Crystal	Space group	System	Method	Mean atomic volume [Å³/atom]	measured
Mo-Cr compound Mo3Cr5	#123	-	mBEEF	12.7	-
PtS	P42/mmc	-1% uniaxial strain along [100]	CHGNet 0.3.0 (machine-learned potential)	19.2	unstrained PtS (P42/mmc): volume 18.36 Å³/atom (diffraction)
Mo-Ni compound MoNi4	#166	-	r²SCAN	11.7	MoNi4 (I4/m): volume 11.66 Å³/atom (diffraction)
MgCu2HfTe4 (magnesium copper hafnium telluride)	#121	-3% equibiaxial strain in (001)	r2SCAN+D3(BJ)	28.7	-
MgLu2RhO6	R-3	-	GGA-PBEsol	11.4	-
Br1 H4 I1 Li1 Na1 O2	#6	under 2 GPa pressure	GGA-PBEsol	14.1	-
AgGaS2 (silver gallium sulfide)	#156	-	LDA	17.8	AgGaS2 (I-42d): volume 21.15 Å³/atom (diffraction)
Al4 As1 In1 P4	#160	uniaxial strain ∥ [1-100]: -2%	r²SCAN	21.8	-
MgY3O	Pmmm	-	GGA-PBEsol	22.4	-
PtCl3I	C2/m	+2.4% biaxial strain in the (001) plane	rVV10	25.7	-
Cu3Au-type Mn3Ge	-	-	optB86b-vdW	11.9	-
Cl4 Ge1 Si1	#31	+3% equibiaxial strain in (100)	r2SCAN+D3(BJ)	30.1	-